crystal, symmetry, system, functional, remark, result, measured
Co-Cu-In compound Co2Cu3In5, P3m1, -, AM05, -, spin polarization P close to the Fermi level -24.71 %; maximum spin magnetic moment on a single atom 0.786 μB, -
MnCo2Al, Fm-3m, -, DFT-PBEsol, doubtful, spin polarization P close to the Fermi level 84.58 %, -
AsAuC2Mn4, P-6m2, -, BEEF-vdW, -, spin polarization P close to the Fermi level -33.58 %; maximum spin magnetic moment on a single atom 2.464 μB, -
NiAgB2Cl8, P-3m1, -, LDA+U, -, spin polarization P close to the Fermi level -96.95 %; maximum spin magnetic moment on a single atom 0.992 μB, -
CuCrO4, Cmcm, -0.8% uniaxial strain along [100], DFT (r2SCAN), -, spin polarization P close to the Fermi level -95.08 %; maximum spin magnetic moment on a single atom 0.652 μB; strain energy per atom 0.400 meV per atom; applied uniaxial stress (σ > 0 for tension) -1.230 GPa, -
NaCl-type CCr, -, under biaxial strain of -1% in the (001) plane, DFT (r2SCAN), doubtful, spin polarization P close to the Fermi level 71.21 %; maximum spin magnetic moment on a single atom 2.170 μB; strain energy per atom 2.279 meV per atom; mean in-plane stress (negative in compression) -4.085 GPa, -
Fe-Sn compound FeSn2, Fddd, -, DFT (r2SCAN), -, spin polarization P close to the Fermi level -20.52 %; polycrystalline shear modulus in the Voigt-Reuss-Hill approximation 40.47 GPa; Young's modulus (Voigt–Reuss–Hill average) 103.6 GPa; maximum spin magnetic moment on a single atom 2.672 μB; VRH Poisson's ratio 0.280; longitudinal wave velocity of the polycrystalline aggregate 4.008 km/s, "FeSn2 (I4/mcm): ordered moment = 1.7 μB (for Fe, 5 K, magnetic structure in MAGNDATA)"
Cr-Fe compound Cr3Fe, Cmcm, "-2.4% (001) biaxial strain, out-of-plane dimension fixed", DFT-PBEsol, -, spin polarization P close to the Fermi level 46.48 %; maximum spin magnetic moment on a single atom 0.942 μB; strain energy per atom 27.05 meV per atom; mean in-plane stress (negative in compression) -17.14 GPa, -
Zr-Ru-Co-Mg compound ZrRuCoMg, F-43m, same cell size and shape as ZrRuCoAl, HISS, -, spin polarization P close to the Fermi level -72.36 %; maximum spin magnetic moment on a single atom 1.606 μB, -
BrCl5In2V, I4mm, -, DFT (r2SCAN), -, spin polarization P close to the Fermi level 97.19 %; maximum spin magnetic moment on a single atom 1.452 μB, -
hafnium vanadium titanium sulfide HfVTi3S10, P3m1, -, rev-vdW-DF2, -, spin polarization P close to the Fermi level 28.99 %; maximum spin magnetic moment on a single atom 1.047 μB, -
Mn-Fe-Co compound Mn5Fe2Co3, P4/mmm, under biaxial strain of -1% in the (100) plane, DFT-PBEsol, -, spin polarization P close to the Fermi level 77.98 %; maximum spin magnetic moment on a single atom 2.618 μB; strain energy per atom 1.945 meV per atom; mean in-plane stress (negative in compression) -2.783 GPa, -
Nb4W2CoNi, R-3m, -, DFT (r2SCAN), -, spin polarization P close to the Fermi level 1.90 %; maximum spin magnetic moment on a single atom 1.633 μB, -
CeYAu4In2, P4/mmm, -, DFT-PBEsol, -, spin polarization P close to the Fermi level 48.30 %, -
TiMoReS6, P3m1, -, hybrid DFT (HSE06), doubtful, spin polarization P close to the Fermi level 15.38 %, -
Co-Sn compound CoSn, Pm-3m, same cell size and shape as CoAl, hybrid DFT (HSE06), doubtful, spin polarization P close to the Fermi level -76.99 %; maximum spin magnetic moment on a single atom 0.900 μB, -
copper silver iridium bromide CuAgIrBr6, R3, -, rVV10, doubtful: the smearing may have much effect on the result, spin polarization P close to the Fermi level -39.86 %; maximum spin magnetic moment on a single atom 0.299 μB, -
Co-Cu-Ni compound Co2Cu5Ni5, C2/m, under biaxial strain of +0.75% in the (001) plane, DFT (r2SCAN), -, spin polarization P close to the Fermi level -60.21 %; maximum spin magnetic moment on a single atom 2.045 μB; strain energy per atom 0.778 meV per atom; mean in-plane stress (negative in compression) 1.476 GPa, -
Ta-Ni compound TaNi7, Fm-3m, -, DFT-PBEsol, doubtful, spin polarization P close to the Fermi level -17.52 %; maximum spin magnetic moment on a single atom 0.232 μB, -
Mn-Zn-Cd-In compound MnZnCd2In3, C2/m, -, SOGGA, -, spin polarization P close to the Fermi level -13.55 %; maximum spin magnetic moment on a single atom 3.586 μB, -
Fe-Pt-Ag compound FePt6Ag, P4/mmm, -, r2SCAN-L, -, spin polarization P close to the Fermi level -9.00 %; maximum spin magnetic moment on a single atom 3.262 μB, -
CeAg3Bi2, P-3m1, -, DFT-PBEsol, -, spin polarization P close to the Fermi level 91.53 %; maximum spin magnetic moment on a single atom 0.874 μB, -
vanadium titanium molybdenum sulfide VTiMoS6, P3m1, same cell size and shape as WTiMoS6, rVV10, -, spin polarization P close to the Fermi level -33.20 %; maximum spin magnetic moment on a single atom 0.829 μB, -
Mg-Pd-Fe compound Mg5Pd4Fe, P4/mmm, -, rMGGAC, -, spin polarization P close to the Fermi level -18.30 %; maximum spin magnetic moment on a single atom 3.120 μB, -